Calculated properties

InN<sub>4</sub>Sc<sub>3</sub> in P4/mmm, no. 123, uniaxial strain ∥ [001]: +1% by LDA -> average volume per atom 11 Å^3/atom
NbPt<sub>3</sub> in P6<sub>3</sub>/mmc, no. 194 by GGA-PBEsol -> average volume per atom 15 Å^3/atom; vs measured: NbPt3 (P21/m): volume 15.35 Å³/atom (diffraction)
BiK<sub>2</sub>O<sub>6</sub>Ta in Fm-3m, no. 225 by HSE -> average volume per atom 13 Å^3/atom
Ba<sub>2</sub>CuIr in R3m, no. 160, under 1 GPa by GGA-PBEsol -> average volume per atom 32 Å^3/atom
CSi<sub>5</sub> in P3m1, no. 156 by LDA -> average volume per atom 16 Å^3/atom
CIN in R3m, no. 160 by HSE06+D3 -> average volume per atom 28 Å^3/atom
As<sub>6</sub>BaCa<sub>8</sub> in R-3, no. 148 by MACE-MPA-0 (machine-learned potential) -> average volume per atom 30 Å^3/atom
Hf2TiSiO8 in I-4m2, at 6 GPa by TM -> average volume per atom 11 Å^3/atom
niggliite (PtSn) by r²SCAN -> average volume per atom 20 Å^3/atom; vs measured: volume 19.91 Å³/atom (diffraction)
Fr<sub>2</sub>I<sub>6</sub>KY in Fm-3m, no. 225 by PET-MAD-S 1.6 (machine-learned potential) -> average volume per atom 52 Å^3/atom
AuCrSe<sub>2</sub> in R3m, no. 160 by r²SCAN+rVV10 -> average volume per atom 21 Å^3/atom
BiRuSe in P2<sub>1</sub>/c, no. 14 by r²SCAN -> average volume per atom 21 Å^3/atom